Within PET-MAD-S 1.6+D3(BJ) (machine-learned potential), rutile MgF₂ (+1% biaxial strain in the (001) plane, other dimensions held) is found to have a strain energy of 1.633 meV atom⁻¹ and an average in-plane normal stress (+ tensile, − compressive) of 2.373 GPa.

Within GGA-PBE, BaSrHfNbO₆ (Pmmm) is found to have an average volume per atom of 14.1 Å³ per atom.

MgSnAs₂ (R3m) was studied in GGA-PBE (remark: doubtful), where its electronic density of states near the Fermi level (within about 0.2 eV) equals 0.078 states/eV per atom.

Within WC, Hf₃Ru₂CoAs₃ (Amm2) (+0.75% biaxial strain in the (001) plane) is found to have an electronic density of states near the Fermi level (within about 0.2 eV) of 0.502 states/eV per atom.

Within RPBE, rock salt SnSe (Fm3̄m) is found to have an average volume per atom of 28.8 Å³ per atom. As measured, it has a volume of 27.27 Å³/atom (diffraction).

Within GGA-PBE, Ba₃HfTi₂O₉ (Amm2) (+2% uniaxial strain along [001]) is found to have a longest Hf–X distance (X = first-shell neighbor) of 2.211 Å and a mean transverse strain ε_trans of -0.220 %.

Within GFN1-xTB (tight binding), hcp Cu (P6₃/mmc) (+0.75% biaxial strain in the (10-10) plane) is found to have a strain energy of 0.570 meV atom⁻¹ and an average in-plane normal stress (+ tensile, − compressive) of 0.664 GPa.

MnFe2CoNi8 (Pmm2) was studied in r²SCAN (remark: doubtful: it includes the strain energy of another functional's geometry), where its formation energy from the elements equals -0.15 eV atom⁻¹.

Co₃NiSi₈ (R3̄m) (-1% uniaxial strain along [11-20]) was studied in GGA-PBE, where its electronic density of states near the Fermi level (within about 0.4 eV) equals 0.276 states/eV per atom, its strain energy equals 0.787 meV atom⁻¹ and its longitudinal stress in uniaxial tension (+) or compression (−) equals -1.868 GPa.

Within r²SCAN, InGa₂As₃ (P3m1) is found to have an average volume per atom of 24.6 Å³ per atom.

Within PBE+D3(BJ), ordered ZnS₀.₆₂₅Se₀.₃₇₅ (P3m1) is found to have a formation energy from the elements of -0.77 eV atom⁻¹.

Within GFN1-xTB (tight binding), wurtzite InN (-1.5% uniaxial strain along [0001]) is found to have a strain energy of 1.218 meV atom⁻¹ and a longitudinal stress in uniaxial tension (+) or compression (−) of -1.491 GPa.

Within GGA-PBEsol, PdNi (R-3m) is found to have a cell length a of 2.651 Å, a c-axis length of 12.52 Å, a density of 10.80 g/cm³, an average distance from each atom to its closest neighbor of 2.587 Å, a shortest bond length from Pd to its first coordination sphere of 2.587 Å and a longest Pd–X distance (X = first-shell neighbor) of 2.651 Å.

Within GGA-PBEsol, Pd₃Cu (Cmmm) (-1.6% biaxial strain in the (001) plane) is found to have a longest Cu–X distance (X = first-shell neighbor) of 2.753 Å and an out-of-plane strain ε_⊥ for the (001) orientation of 1.750 %.

Ba₂BiTaO₆ (P4/mmm) was studied in GGA-PBE, where its average volume per atom equals 16.2 Å³ per atom.

Within MACE-MPA-0 (machine-learned potential), MgLu₂Ga (Fm3̄m) is found to have a minimum optical phonon frequency ω_min at the Γ point (imaginary modes negative) of 75.67 cm-1.